{"formula": "orthorhombic MoZrNb2O8", "sg": "Pmm2", "case": "+1.5% strain applied along the [010] axis", "xc": "revPBE", "remark": "doubtful: the cells may be in different spin or electronic states, so their differences needn't come from the stated change", "net magnetic moment [μB per atom]": 0.15}
{"formula": "orthorhombic ordered RuCl0.5Br2.5", "sg": "Amm2", "xc": "PBE+D3(BJ)", "longest distance from Br to its first shell of neighbours [Å]": 2.500}
{"formula": "tetragonal ordered Mg0.5Cd0.5Te", "sg": "P4/mmm", "case": "-0.5% strain applied along the [001] axis", "xc": "DFT-LDA", "lattice constant a [Å]": 4.178, "lattice constant c [Å]": 5.880, "density [g/cm³]": 6.339, "mean distance to the nearest neighbour [Å]": 2.940, "shortest distance from Mg to its first shell of neighbours [Å]": 2.940, "longest distance from Mg to its first shell of neighbours [Å]": 2.955}
{"formula": "hexagonal CrMoS4", "sg": "P-6m2", "case": "under biaxial strain of +2.4% in the (0001) plane, other dimensions fixed", "xc": "r2SCAN+rVV10", "remark": "without LO-TO splitting", "highest zone-center phonon frequency [cm⁻¹]": 486}
{"formula": "trigonal Al2YScO6", "sg": "P-3m1", "case": "(0001)-plane biaxial strain: -3%", "xc": "GGA-PBE", "lattice constant a [Å]": 3.258, "lattice constant c [Å]": 11.92, "density [g/cm³]": 4.301, "mean distance to the nearest neighbour [Å]": 1.941, "shortest distance from O to its first shell of neighbours [Å]": 1.879, "longest distance from O to its first shell of neighbours [Å]": 1.886}
{"formula": "Ni2AgCu3", "sg": "Pm", "case": "-1.2% biaxial strain in the (001) plane", "xc": "GGA-PBEsol", "density of states within about 0.2 eV of the Fermi level [states/eV per atom]": 0.616, "energy relative to the unstrained cell [meV/atom]": 3.984, "mean in-plane stress, positive in tension [GPa]": -4.274}
{"formula": "InSbSe3", "case": "sheet, on the lattice of BiSbSe3", "xc": "HSE06@PBE", "calculated band gap [eV]": 1.08}
{"formula": "rhombohedral GeSb2S4", "sg": "R3m", "case": "-0.5% strain applied along the [0001] axis", "xc": "DFT-LDA", "remark": "doubtful: the gap is so narrow that the bands may be inverted", "mean electron effective mass [electron masses]": 0.15}
{"formula": "rhombohedral WLiO3", "sg": "R-3c", "case": "in the LiOsO3 lattice", "xc": "r2SCAN+D3(BJ)", "density of states within about 0.2 eV of the Fermi level [states/eV per atom]": 0.300}
{"formula": "ordered Ge0.5Sn0.5Se2", "case": "sheet, in the ZrSnSe4 lattice", "xc": "HSE", "ionization potential [eV]": 6.35}
{"formula": "orthorhombic NbHf2ZrN4", "sg": "Cmmm", "case": "under uniaxial strain of +2.4% in the [010] direction, other dimensions fixed", "xc": "GGA-PBEsol", "calculated band gap [eV]": 0.00}
{"formula": "cubic Pt2TiZn", "sg": "Fm-3m", "xc": "GGA-PBE", "formation energy [eV per atom]": -0.74}
{"formula": "orthorhombic InNiZr2Li", "sg": "Cmmm", "case": "(001)-plane biaxial strain: +1%", "xc": "GGA-PBE", "longest distance from Zr to its first shell of neighbours [Å]": 3.527, "strain normal to the (001) plane [%]": -1.035}
{"formula": "tetragonal Ge2ZrTiO6", "sg": "I4mm", "xc": "GGA-PBEsol", "density [g/cm³]": 4.785, "mean distance to the nearest neighbour [Å]": 1.945, "lattice constant a [Å]": 5.384, "mean distance from the Ge site to its 8 nearest neighbours [Å]": 2.542}
{"formula": "orthorhombic Ti2MoHfO8", "sg": "Cmm2", "xc": "MS2", "density of states within about 0.4 eV of the Fermi level [states/eV per atom]": 0.190, "spin polarisation near the Fermi level [%]": 82.46, "largest spin moment on one atom [μB]": 1.465}
{"formula": "hexagonal lead(II) sulfide (PbS)", "sg": "P6_3/mmc", "xc": "MS2", "calculated band gap [eV]": 1.55, "experiment": "PbS (Fm-3m): band gap 0.4 eV (bulk)"}
{"formula": "orthorhombic ordered Zr0.25Ti0.75O2", "sg": "Cmmm", "case": "+3% [100]/[010] shear strain", "xc": "SevenNet-l3i5 (machine-learned potential)", "energy relative to the unstrained cell [meV/atom]": 1.261, "shear stress [GPa]": 1.193}
{"formula": "tetragonal CdSn3O4", "sg": "P4mm", "case": "in the Sn3MgO4 lattice", "xc": "optB88-vdW+U", "calculated band gap [eV]": 0.40}
{"formula": "trigonal CdMgSSe", "sg": "P3m1", "xc": "GGA-PBEsol", "lattice constant a [Å]": 4.173, "lattice constant c [Å]": 6.737, "density [g/cm³]": 4.050, "mean distance to the nearest neighbour [Å]": 2.497}
{"formula": "tetragonal V2KCsF8", "sg": "P4/nmm", "xc": "PBE+U", "largest spin moment on one atom [μB]": 1.890}
{"formula": "monoclinic PdPtGeSi", "sg": "P2_1/m", "xc": "TPSS", "volume [Å³ per atom]": 15.7}
{"formula": "TaWN2", "sg": "Pmm2", "case": "+3% biaxial strain in the (010) plane", "xc": "PET-OMat-S (machine-learned potential)", "lowest optical phonon at the zone centre (negative if imaginary) [cm⁻¹]": 119.8}
{"formula": "tetragonal Sn2Cs2Cl3Br3", "sg": "P4mm", "xc": "PET-OMat-S (machine-learned potential)", "volume [Å³ per atom]": 38.7}
{"formula": "Cr3SnN", "sg": "R-3m", "case": "-1% biaxial strain in the (11-20) plane", "xc": "GGA-PBE", "volume [Å³ per atom]": 12.2}
{"formula": "rhombohedral Fe2ScLaO6", "sg": "R32", "xc": "GGA-PBE", "remark": "doubtful: it includes the strain energy of another functional's geometry", "formation energy [eV per atom]": -2.42}
{"formula": "MoSn2S6", "sg": "C2/m", "case": "-1% uniaxial strain along [100]", "xc": "rev-vdW-DF2", "longest distance from Sn to its first shell of neighbours [Å]": 2.616, "mean transverse strain [%]": 0.341}
{"formula": "orthorhombic InScLaN3", "sg": "Imm2", "xc": "revTPSS", "remark": "doubtful: it includes the strain energy of another functional's geometry", "formation energy [eV per atom]": -0.93}
{"formula": "tetragonal ordered In0.5Al0.5P", "sg": "P-4m2", "xc": "RPBE", "hole mass (harmonic mean over directions) [m_e]": 0.245}
{"formula": "NiCuAl3", "sg": "P-3m1", "xc": "SevenNet-l3i5 (machine-learned potential)", "bulk modulus [GPa]": 130}
{"formula": "NaBiTeSe", "sg": "P3m1", "case": "P3m1 order with 17% unlike pairs", "xc": "r²SCAN", "remark": "doubtful: it includes the strain energy of another functional's geometry", "energy relative to the P3m1 order with 33% unlike pairs [meV/atom]": 1.623}
{"formula": "cubic ordered In0.75Ga0.25P", "sg": "P-43m", "xc": "GW (G₀W₀@PBE)", "calculated band gap [eV]": 1.38, "experiment": "In0.75Ga0.25P (P63mc): band gap 1.6 eV (nanostructure, 10 K, photoluminescence assigned to band-to-band emission)"}
{"formula": "MgSnO2", "case": "sheet, +3% uniaxial strain along the shortest lattice vector", "xc": "r²SCAN", "remark": "doubtful", "electron affinity [eV]": 0.92}